Relaxed structures from a DFT study of Sc on Si's site in ZrSiO4 (I41/amd)

They can include metastable forms and reference structures, such as a clean host or a free molecule. Learned potentials proposed many of the starting structures, and made any amorphous part.

A periodic cell (O64ScSi15Zr16, net moment 1 μB), relaxed in HSE06 with forces of up to 0.13 eV/Å left:
96
Lattice="6.6226 -6.6226 5.988 6.6226 6.6226 5.988 -6.6226 -6.6226 5.988" pbc="T T T"
O -1.208 -1.625 2.649
O 1.208 -1.624 2.649
Si 0 -1.644 3.736
Zr 3.319 1.649 3.824
O 3.33 -2.883 4.174
O 3.322 -0.454 4.168
O 0.001 -2.877 4.796
O 0 -0.456 4.841
Zr 0.001 -4.96 5.248
Si 3.311 -1.663 5.242
O -4.561 -5.026 5.685
O -2.115 -4.961 5.67
O 2.117 -4.962 5.67
O 4.563 -5.026 5.687
O 4.558 1.65 5.689
O 2.119 1.651 5.791
O 2.098 -1.666 6.317
O 4.527 -1.632 6.307
Zr 6.623 -1.63 6.642
Zr 0.001 -1.664 6.727
Zr 6.623 4.838 6.677
Si -3.328 -4.978 6.753
Si 3.329 -4.978 6.753
O 6.625 -3.609 6.823
Si 3.36 1.652 6.793
O 6.622 -6.27 6.968
O 0.001 -6.168 7.125
O 0.001 -3.751 7.138
O 6.623 0.433 7.169
O 6.623 2.843 7.172
O -3.343 -6.191 7.823
O 3.343 -6.191 7.823
O -3.364 -3.755 7.814
O 3.365 -3.755 7.814
O 3.373 0.433 7.86
O 3.385 2.877 7.854
Zr -3.314 -8.269 8.237
Zr 3.315 -8.269 8.236
Si 0 -4.963 8.22
Zr 3.318 -1.672 8.234
Sc 6.622 -4.773 8.289
Si 6.623 1.628 8.252
O -1.223 -8.199 8.589
O 1.224 -8.199 8.589
O -1.219 -1.693 8.628
O 1.22 -1.692 8.628
O 5.408 -1.713 8.649
O 7.839 -1.712 8.649
O -1.212 -4.968 9.294
O 1.213 -4.968 9.295
O 5.414 1.647 9.332
O 7.833 1.646 9.332
Si 0 -8.21 9.642
O 5.293 -4.971 9.573
O 7.952 -4.973 9.572
Si 0 -1.67 9.695
Si 6.623 -1.661 9.72
Zr 3.328 1.644 9.745
Zr 9.918 1.644 9.746
Zr 3.304 -4.973 9.811
O 3.294 -9.505 10.162
O 3.302 -7.077 10.155
O 3.274 -2.873 10.162
O 9.972 -2.873 10.162
O 3.313 -0.444 10.154
O 9.934 -0.444 10.154
O 0 -9.461 10.624
O 0.001 -0.449 10.733
O 0 -7.034 10.764
O 0 -2.894 10.784
O 6.623 -2.865 10.812
O 6.623 -0.435 10.786
Zr 0.001 -11.516 11.108
Si 3.312 -8.285 11.23
Zr 0 -4.984 11.204
Si 3.299 -1.656 11.226
Si 9.947 -1.656 11.226
Zr 6.623 -4.98 11.305
O 2.066 -4.973 11.677
O 4.504 -4.971 11.78
O 2.097 -8.253 12.295
O 4.525 -8.289 12.305
O 4.512 -1.665 12.297
O 8.734 -1.665 12.297
O 2.077 -1.649 12.297
O 11.17 -1.649 12.297
Zr 6.624 -1.64 12.686
Si 3.263 -4.97 12.781
O 6.623 -6.195 13.168
O 6.623 -3.727 13.16
O 3.25 -6.189 13.848
O 3.237 -3.745 13.842
Zr 3.306 -8.294 14.223
Si 6.623 -4.958 14.207
O 5.393 -4.953 15.266
O 7.853 -4.953 15.266

A periodic cell (O64ScSi15Zr16, charge +3, net moment 2 μB), relaxed in DD-RSH-CAM with forces of up to 0.18 eV/Å left:
96
Lattice="6.6226 -6.6226 5.988 6.6226 6.6226 5.988 -6.6226 -6.6226 5.988" pbc="T T T"
O 1.159 -1.634 2.64
O -1.235 -1.697 2.679
Si -0.024 -1.651 3.757
Zr 3.377 1.577 3.889
O 3.274 -2.894 4.147
O 3.256 -0.482 4.185
O -0.001 -2.858 4.831
O -0.042 -0.416 4.811
Zr 0.026 -4.955 5.24
Si 3.227 -1.696 5.235
O -2.183 -4.995 5.62
O 4.496 -5.028 5.637
O 2.087 -4.952 5.681
O 4.587 1.617 5.713
O 2.193 1.627 5.785
O -4.749 -4.942 6.116
O 2.05 -1.697 6.341
O 4.44 -1.637 6.291
Zr 6.46 -1.573 6.58
Si 3.304 -4.978 6.739
Si -3.265 -5.056 6.783
Zr -0.014 -1.644 6.758
Si 3.41 1.635 6.813
Zr 6.603 4.78 6.756
O 6.356 -3.611 6.894
O -0.042 -6.141 7.123
O -0.056 -3.731 7.164
O 6.668 0.425 7.16
O 6.636 2.81 7.156
O 6.252 -6.135 7.535
O 3.298 -6.175 7.844
O -3.236 -6.218 7.874
O -3.298 -3.794 7.857
O 3.351 -3.795 7.853
O 3.383 0.433 7.874
O 3.4 2.854 7.858
Sc 7.898 -3.85 7.955
Zr -3.322 -8.306 8.215
Zr 3.281 -8.295 8.241
Si -0.059 -4.949 8.213
Si 6.661 1.607 8.248
Zr 3.278 -1.667 8.264
O 5.722 -5.645 8.449
O -1.232 -8.217 8.58
O 1.197 -8.189 8.587
O 5.372 -1.606 8.641
O 7.798 -1.906 8.659
O -1.187 -1.576 8.706
O 1.202 -1.611 8.708
O -1.213 -4.951 9.334
O 1.159 -4.952 9.298
O 5.456 1.637 9.321
O 7.869 1.641 9.305
O 7.923 -4.927 9.534
Si -0.021 -8.188 9.628
Zr 3.117 -4.984 9.728
Si 6.555 -1.689 9.726
Zr 3.376 1.643 9.695
Zr 9.935 1.656 9.703
Si 0.016 -1.571 9.807
O 3.27 -2.871 10.144
O 9.91 -0.451 10.132
O 3.257 -9.528 10.18
O 3.252 -7.097 10.176
O 9.983 -2.873 10.16
O 3.243 -0.428 10.191
O -0.031 -9.407 10.656
O -0.034 -7.014 10.749
O -0.002 -2.851 10.821
O 6.51 -2.924 10.773
O 6.657 -0.472 10.779
O -0.004 -0.405 10.952
Zr -0.089 -11.411 11.136
Zr 0.008 -4.957 11.221
Si 3.275 -1.663 11.232
Si 9.935 -1.664 11.228
Si 3.264 -8.318 11.256
Zr 6.804 -4.971 11.332
O 4.555 -4.981 11.488
O 2.113 -4.966 11.636
O 4.494 -8.285 12.328
O 2.074 -1.679 12.326
O 4.499 -1.657 12.278
O 8.72 -1.686 12.29
O 11.141 -1.642 12.32
O 2.059 -8.387 12.352
Si 3.396 -4.965 12.65
Zr 6.599 -1.639 12.684
O 6.681 -6.159 13.175
O 6.695 -3.745 13.158
O 3.368 -6.172 13.746
O 3.375 -3.772 13.745
Si 6.68 -4.944 14.242
Zr 3.426 -8.188 14.25
O 5.434 -4.939 15.276
O 7.865 -4.936 15.357

A periodic cell (O64ScSi15Zr16, charge +2, net moment 1 μB), relaxed in DD-RSH-CAM with forces of up to 0.15 eV/Å left:
96
Lattice="6.6226 -6.6226 5.988 6.6226 6.6226 5.988 -6.6226 -6.6226 5.988" pbc="T T T"
O -1.23 -1.679 2.679
O 1.176 -1.62 2.674
Si -0.026 -1.632 3.763
Zr 3.376 1.595 3.921
O 3.279 -2.887 4.152
O 3.276 -0.476 4.19
O -0.01 -2.857 4.828
O -0.054 -0.433 4.859
Zr 0.025 -4.956 5.232
Si 3.241 -1.689 5.241
O -2.158 -4.967 5.646
O 4.463 -5.026 5.613
O 2.075 -4.952 5.689
O 4.593 1.627 5.735
O 2.196 1.636 5.842
O -4.697 -4.915 6.013
O 2.056 -1.691 6.342
O 4.445 -1.613 6.302
Zr 6.499 -1.577 6.584
Si 3.303 -4.971 6.739
Si -3.27 -5.028 6.78
O 6.309 -3.57 6.844
Zr -0.023 -1.658 6.758
Si 3.423 1.646 6.846
Zr 6.593 4.89 6.764
O -0.04 -6.146 7.121
O 6.47 -6.135 7.236
O -0.049 -3.742 7.159
O 6.67 0.448 7.173
O 6.631 2.853 7.172
O 3.302 -6.161 7.844
O 3.353 -3.785 7.848
O -3.275 -6.202 7.864
O -3.413 -3.798 7.871
O 3.392 0.443 7.904
O 3.415 2.866 7.886
Sc 7.714 -4.127 7.962
Zr -3.33 -8.297 8.221
Zr 3.298 -8.274 8.242
Si -0.048 -4.955 8.216
Si 6.649 1.645 8.249
O 5.967 -5.653 8.318
Zr 3.286 -1.658 8.265
O -1.231 -8.205 8.581
O 1.201 -8.172 8.589
O 7.772 -2.028 8.636
O -1.216 -1.617 8.688
O 1.188 -1.636 8.689
O 5.366 -1.613 8.654
O 1.173 -4.951 9.296
O -1.213 -4.943 9.325
O 5.451 1.646 9.335
O 7.859 1.657 9.312
Si -0.018 -8.185 9.634
O 7.951 -4.988 9.646
Zr 3.141 -4.977 9.721
Si 6.561 -1.732 9.721
Zr 3.359 1.658 9.731
Zr 9.929 1.653 9.703
Si -0.007 -1.601 9.779
O 3.273 -2.866 10.148
O 9.868 -0.465 10.12
O 3.254 -9.503 10.184
O 3.281 -7.075 10.165
O 9.987 -2.877 10.178
O 3.241 -0.421 10.203
O -0.019 -9.413 10.642
O -0.032 -7.002 10.749
O 6.494 -2.953 10.783
O -0.012 -2.846 10.826
O 6.681 -0.5 10.765
O -0.014 -0.415 10.888
Zr -0.109 -11.462 11.171
Si 3.268 -8.288 11.25
Zr 0.025 -4.928 11.243
Si 3.272 -1.659 11.237
Si 9.923 -1.661 11.231
Zr 6.797 -4.991 11.363
O 4.555 -4.985 11.504
O 2.122 -4.963 11.633
O 2.061 -8.295 12.329
O 4.481 -8.308 12.334
O 2.076 -1.667 12.331
O 4.498 -1.653 12.282
O 8.711 -1.692 12.295
O 11.125 -1.624 12.319
Si 3.391 -4.971 12.66
Zr 6.599 -1.639 12.687
O 6.67 -6.165 13.201
O 6.682 -3.746 13.179
O 3.356 -6.177 13.753
O 3.374 -3.774 13.752
Zr 3.356 -8.235 14.24
Si 6.675 -4.945 14.263
O 5.423 -4.948 15.284
O 7.864 -4.942 15.363

A periodic cell (O64ScSi15Zr16, charge +1), relaxed in DD-RSH-CAM with forces of up to 0.14 eV/Å left:
96
Lattice="6.6226 -6.6226 5.988 6.6226 6.6226 5.988 -6.6226 -6.6226 5.988" pbc="T T T"
O -1.249 -1.763 2.684
O 1.159 -1.507 2.653
Si -0.044 -1.588 3.747
Zr 3.379 1.683 3.951
O 3.262 -2.841 4.128
O 3.318 -0.43 4.207
O 0.027 -2.816 4.819
O -0.055 -0.396 4.853
Zr 0.03 -4.935 5.228
Si 3.288 -1.659 5.249
O 4.458 -4.923 5.603
O -2.106 -4.967 5.674
O 2.079 -4.928 5.673
O -4.598 -5.035 5.839
O 4.589 1.676 5.75
O 2.197 1.64 5.882
O 2.093 -1.653 6.341
O 4.498 -1.677 6.315
Si 3.301 -4.963 6.732
Zr 6.598 -1.688 6.692
Zr -0.012 -1.639 6.749
Zr 6.56 4.883 6.72
Si -3.259 -4.95 6.763
O 6.651 -3.674 6.917
Si 3.427 1.651 6.875
O 6.242 -6.269 7.065
O -0.025 -6.138 7.14
O -0.027 -3.732 7.159
O 6.638 0.443 7.173
O 6.654 2.844 7.173
O 3.227 -6.176 7.8
O -3.421 -3.744 7.823
O -3.491 -6.12 7.877
Sc 7.615 -5.043 7.892
O 3.347 -3.79 7.855
O 3.421 0.437 7.917
O 3.385 2.862 7.92
Zr -3.34 -8.283 8.23
Zr 3.295 -8.279 8.243
Si -0.037 -4.942 8.224
Zr 3.311 -1.663 8.256
Si 6.635 1.636 8.251
O 5.877 -5.81 8.358
O -1.246 -8.18 8.611
O 1.187 -8.207 8.619
O 1.202 -1.66 8.672
O 5.399 -1.676 8.656
O 7.828 -1.703 8.674
O -1.219 -1.638 8.659
O -1.223 -4.954 9.312
O 1.178 -4.95 9.308
O 5.439 1.663 9.343
O 7.853 1.66 9.308
Si -0.031 -8.197 9.675
Zr 3.167 -4.987 9.693
O 7.977 -4.818 9.728
Si 6.604 -1.676 9.732
Si -0.013 -1.635 9.743
Zr 9.919 1.671 9.697
Zr 3.327 1.648 9.77
O 3.313 -7.071 10.135
O 9.908 -0.42 10.149
O 3.248 -9.504 10.209
O 3.289 -2.876 10.158
O 9.975 -2.841 10.173
O 3.274 -0.447 10.184
O -0.057 -9.437 10.68
O -0.014 -7.022 10.784
O -0.023 -2.87 10.808
O 6.534 -2.873 10.828
O -0.02 -0.435 10.825
O 6.622 -0.448 10.799
Zr -0.114 -11.483 11.157
Si 3.293 -8.267 11.24
Si 3.269 -1.664 11.241
Si 9.908 -1.631 11.231
Zr 0.031 -4.977 11.263
Zr 6.793 -4.941 11.376
O 4.564 -4.96 11.504
O 2.134 -4.972 11.624
O 4.505 -8.284 12.312
O 2.088 -8.218 12.31
O 2.061 -1.669 12.32
O 8.692 -1.665 12.291
O 11.097 -1.673 12.323
O 4.474 -1.615 12.317
Si 3.393 -4.956 12.658
Zr 6.595 -1.613 12.703
O 6.659 -6.155 13.197
O 6.654 -3.728 13.187
O 3.354 -3.745 13.741
O 3.374 -6.151 13.757
Zr 3.299 -8.243 14.221
Si 6.653 -4.939 14.255
O 5.403 -4.929 15.276
O 7.844 -4.943 15.343

A periodic cell (O64ScSi15Zr16, charge -1), relaxed in DD-RSH-CAM with forces of up to 0.13 eV/Å left:
96
Lattice="6.6226 -6.6226 5.988 6.6226 6.6226 5.988 -6.6226 -6.6226 5.988" pbc="T T T"
O -1.211 -1.619 2.669
O 1.211 -1.619 2.669
Si 0 -1.651 3.736
Zr 3.302 1.655 3.827
O 3.312 -2.861 4.17
O 3.331 -0.45 4.17
O 0 -2.871 4.803
O 0 -0.466 4.839
Zr 0 -4.968 5.24
Si 3.313 -1.655 5.24
O -4.502 -4.968 5.641
O 4.502 -4.967 5.641
O -2.097 -4.968 5.677
O 2.097 -4.968 5.677
O 4.543 1.655 5.693
O 2.125 1.655 5.799
O 2.106 -1.656 6.31
O 4.518 -1.638 6.31
Si -3.316 -4.968 6.744
Si 3.317 -4.968 6.744
Zr 0 -1.668 6.716
Zr 6.623 -1.666 6.653
Zr 6.623 4.976 6.654
Si 3.358 1.655 6.8
O 6.622 -6.293 6.883
O 6.624 -3.643 6.883
O 0 -6.17 7.141
O 0 -3.766 7.141
O 6.623 0.448 7.168
O 6.623 2.862 7.168
O -3.349 -6.179 7.811
O 3.349 -6.179 7.811
O -3.35 -3.757 7.811
O 3.349 -3.757 7.811
O 3.37 0.439 7.86
O 3.37 2.87 7.86
Zr -3.324 -8.267 8.234
Zr 3.324 -8.266 8.234
Si 0 -4.968 8.229
Sc 6.623 -4.968 8.234
Zr 3.324 -1.669 8.234
Si 6.623 1.655 8.239
O -1.215 -8.221 8.608
O 1.216 -8.221 8.608
O -1.216 -1.715 8.608
O 1.216 -1.715 8.608
O 5.412 -1.695 8.657
O 7.833 -1.694 8.657
O -1.207 -4.968 9.3
O 1.207 -4.968 9.3
O 5.421 1.655 9.327
O 7.824 1.655 9.327
O 5.297 -4.967 9.585
O 7.948 -4.969 9.585
Si 0 -8.233 9.669
Si 0 -1.703 9.669
Si 6.623 -1.662 9.724
Zr 3.321 -4.968 9.814
Zr 3.323 1.655 9.751
Zr 9.923 1.655 9.752
O 3.311 -9.484 10.158
O 3.293 -7.073 10.158
O 3.292 -2.863 10.158
O 9.953 -2.863 10.158
O 3.312 -0.452 10.158
O 9.935 -0.451 10.158
O 0 -9.465 10.669
O 0 -0.47 10.668
O 0 -7.047 10.775
O 0 -2.888 10.775
O 6.623 -2.848 10.826
O 6.622 -0.443 10.791
Zr 0 -11.59 11.161
Si 3.31 -8.277 11.228
Zr 0 -4.967 11.228
Si 3.31 -1.658 11.228
Si 9.936 -1.658 11.228
Zr 6.623 -4.968 11.295
O 2.08 -4.968 11.681
O 4.498 -4.968 11.788
O 2.105 -8.26 12.298
O 4.516 -8.279 12.299
O 2.105 -1.675 12.298
O 4.516 -1.657 12.298
O 8.729 -1.656 12.298
O 11.141 -1.676 12.298
Zr 6.623 -1.645 12.704
Si 3.265 -4.968 12.787
O 6.623 -6.192 13.17
O 6.623 -3.744 13.169
O 3.253 -6.183 13.848
O 3.253 -3.752 13.848
Zr 3.299 -8.292 14.222
Si 6.623 -4.968 14.222
O 5.398 -4.968 15.274
O 7.847 -4.967 15.274

A periodic cell (O64ScSi15Zr16, net moment 1 μB), relaxed in DD-RSH-CAM with forces of up to 0.11 eV/Å left:
96
Lattice="6.6226 -6.6226 5.988 6.6226 6.6226 5.988 -6.6226 -6.6226 5.988" pbc="T T T"
O -1.201 -1.636 2.653
O 1.202 -1.635 2.653
Si 0 -1.649 3.737
Zr 3.316 1.648 3.828
O 3.326 -2.874 4.174
O 3.321 -0.461 4.168
O 0 -2.873 4.799
O 0 -0.469 4.843
Zr 0.001 -4.961 5.247
Si 3.311 -1.663 5.242
O -4.552 -5.019 5.678
O -2.122 -4.964 5.671
O 2.123 -4.965 5.671
O 4.553 -5.018 5.679
O 4.552 1.649 5.691
O 2.132 1.646 5.793
O 2.107 -1.667 6.319
O 4.521 -1.629 6.303
Zr 6.623 -1.625 6.63
Si -3.331 -4.977 6.749
Si 3.332 -4.977 6.75
Zr 0.001 -1.668 6.727
Zr 6.623 4.83 6.679
O 6.624 -3.606 6.803
Si 3.363 1.65 6.796
O 6.623 -6.258 6.998
O 0.001 -6.158 7.125
O 0.001 -3.759 7.141
O 6.623 0.441 7.169
O 6.623 2.838 7.173
O -3.353 -6.186 7.818
O 3.353 -6.186 7.818
O -3.367 -3.763 7.811
O 3.368 -3.763 7.811
O 3.374 0.439 7.863
O 3.384 2.867 7.856
Zr -3.316 -8.271 8.236
Zr 3.317 -8.271 8.236
Si 0.001 -4.964 8.222
Zr 3.32 -1.674 8.235
Sc 6.623 -4.729 8.302
Si 6.623 1.628 8.252
O -1.216 -8.198 8.583
O 1.217 -8.198 8.583
O -1.211 -1.687 8.631
O 1.212 -1.687 8.631
O 5.415 -1.72 8.649
O 7.831 -1.72 8.65
O -1.205 -4.968 9.295
O 1.205 -4.968 9.295
O 5.421 1.645 9.331
O 7.825 1.645 9.331
Si 0 -8.207 9.634
O 5.295 -4.973 9.583
O 7.95 -4.974 9.582
Si 0 -1.663 9.699
Si 6.623 -1.661 9.719
Zr 3.329 1.646 9.747
Zr 9.917 1.646 9.747
Zr 3.307 -4.975 9.816
O 3.297 -9.496 10.162
O 3.303 -7.083 10.156
O 3.273 -2.868 10.162
O 9.972 -2.868 10.162
O 3.31 -0.453 10.155
O 9.937 -0.453 10.155
O 0 -9.45 10.614
O 0 -0.456 10.745
O 0 -7.037 10.756
O 0 -2.885 10.783
O 6.623 -2.858 10.81
O 6.623 -0.443 10.785
Zr 0.001 -11.505 11.098
Si 3.313 -8.285 11.23
Zr 0 -4.979 11.201
Si 3.297 -1.659 11.226
Si 9.949 -1.659 11.226
Zr 6.623 -4.985 11.307
O 2.071 -4.974 11.679
O 4.492 -4.976 11.781
O 2.103 -8.251 12.291
O 4.517 -8.289 12.307
O 2.081 -1.656 12.296
O 4.502 -1.664 12.296
O 8.744 -1.664 12.296
O 11.165 -1.656 12.296
Zr 6.623 -1.64 12.682
Si 3.261 -4.973 12.785
O 6.623 -6.187 13.167
O 6.623 -3.739 13.153
O 3.239 -3.755 13.844
O 3.249 -6.184 13.851
Zr 3.304 -8.296 14.223
Si 6.623 -4.956 14.206
O 5.402 -4.953 15.265
O 7.844 -4.953 15.265
